formula & space group & case & method & remark & volume [Å³/atom] & experimental value \\
\hline
AlNbO4 & Cmmm & - & SevenNet-l3i5 (machine-learned potential) & - & 10.7 & - \\
Mg$_3$Hg$_3$Se$_2$Te$_4$ & P3m1, No. 156 & - & PET-MAD-S 1.6 (machine-learned potential) & - & 32.2 & - \\
CuPt-ordered In$_{0.5}$Ga$_{0.5}$P & R3m, No. 160 & -2.4% biaxial strain in the (10-10) plane & PET-OMat-S+D3(BJ) (machine-learned potential) & - & 22.2 & - \\
L12 SnPt$_3$ & Pm$\bar{3}$m, No. 221 & - & PET-OMat-S (machine-learned potential) & - & 16.7 & volume = 16.00 Å³/atom (diffraction) \\
MoTi$_2$Al & Fm$\bar{3}$m, No. 225 & - & PW91 & - & 16.1 & - \\
MnZn & Pm$\bar{3}$m, No. 221 & - & DFT-LDA & - & 12.2 & volume = 14.47 Å³/atom (diffraction) \\
fluorite MgF$_2$ & - & - & r2SCAN+D3(BJ) & - & 9.8 & MgF2 (P42/mnm): volume = 10.88 Å³/atom (diffraction) \\
PbF$_2$ & Fm$\bar{3}$m, No. 225 & - & BLYP & - & 18.2 & volume = 18.02 Å³/atom (diffraction) \\
ordered Sn$_{0.25}$Si$_{0.75}$O$_2$ & P2/m, No. 10 & - & GGA-PBEsol & - & 8.9 & - \\
Na2Te & Fm-3m & - & MS2 & - & 31.8 & volume = 32.60 Å³/atom (diffraction) \\
PbRu$_2$SnO$_6$ & P4/mmm, No. 123 & - & GGA-PBE & - & 12.6 & - \\
Pb3C2Ge & P3m1 & - & PET-OMAD-S (machine-learned potential) & - & 22.0 & - \\
Cu & Fm$\bar{3}$m, No. 225 & - & GGA-PBE & - & 12.0 & volume = 11.50 Å³/atom (diffraction) \\
SiC & P3m1, No. 156 & - & GFN1-xTB (tight binding) & doubtful: it relaxed to a cell whose proportions differ from the given one's by over 8% & 11.8 & SiC (51-layer polytype, R3m): volume = 10.34 Å³/atom (diffraction) \\
GeWO$_5$ & Pmm2, No. 25 & - & GGA-PBEsol & - & 12.2 & - \\
SrNb$_2$C$_2$ & P2/m, No. 10 & +2% biaxial strain in the (010) plane & r2SCAN meta-GGA & - & 18.1 & - \\